Ga₂AlP₃ (P3m1) was studied in PBEsol, where its calculated band gap equals 1.45 eV. Within PBE+SOC, Nb (Im-3m) is found to have a density of states within about 0.2 eV of the Fermi level of 1.539 states/eV per atom and a mean Fermi velocity of 5.501 10⁵ m/s. As measured, SrZrO3 (Pnma) has a volume of 13.79 Å³/atom (diffraction). cubic SrZrO3 (Pm-3m) was studied in PBEsol, where its volume equals 14.1 Å³ per atom. Cs₂CdSe₂O₆ (R3̄m) was studied in LDA, where its electron effective mass equals 0.62 electron masses. Within HSE06, VSe (vanadium(II) selenide) (Cmcm) is found to have a magnetic moment of 0.00 μB per atom. Co₂Al₅ (P6₃/mmc) (ε_biax = +1.6% in the (0001) plane) was studied in PBEsol, where its density of states within about 0.4 eV of the Fermi level equals 0.295 states/eV per atom, its energy relative to the unstrained cell equals 6.135 meV/atom and its mean in-plane stress, positive in tension equals 4.557 GPa. Within optB88-vdW, TaVH (Cm) (ε_biax = -1% in the (001) plane) is found to have a volume of 11.3 Å³ per atom. Co3InN (Pm-3m) was studied in WC, where its density of states within about 0.2 eV of the Fermi level equals 0.638 states/eV per atom, its spin polarisation near the Fermi level equals -29.07 % and its largest spin moment on one atom equals 0.861 μB. Within MACE-MPA-0 (machine-learned potential), 4H-germanium carbide (ε_biax = -2% in the (0001) plane) is found to have a lowest optical phonon at the zone centre (negative if imaginary) of 103.7 cm⁻¹. Ag₃Cu₃In₂ (Pmm2) (under uniaxial strain of -2% in the [100] direction) was studied in PBEsol, where its longest distance from Ag to its first shell of neighbours equals 3.320 Å and its mean transverse strain equals 0.822 %. Experiment gives Si (Fd-3m) a band gap of 1.11 eV (diamond, 298 K). Within GW (G0W0 from LDA), diamond cubic elemental silicon (Fd3̄m) is found to have a calculated band gap of 1.14 eV. Ca₂HfO₄ (Pbam) was studied in r2SCAN, where its electron effective mass equals 0.68 electron masses. As measured, GaP (F-43m) has a smallest direct gap of 2.9 eV (extrapolated to 0 K, photoconductivity). zinc-blende GaP (F-43m) was studied in PBE, where its calculated smallest direct gap equals 1.482 eV. An isolated sheet of InSbSeTe₂ was studied in revTPSS (remark: doubtful), where its ionization energy equals 4.99 eV. Within PET-OMat-S (machine-learned potential), ordered Ta₀.₅Nb₀.₅C (P6̄m2) (ε_biax = +1.2% in the (112̄0) plane) is found to have an energy relative to the unstrained cell of 5.618 meV/atom and a mean in-plane stress, positive in tension of 6.432 GPa. Within AM05, pyrochlore lead pyrotantalate (at 6 gigapascals) is found to have a calculated smallest direct gap of 1.584 eV.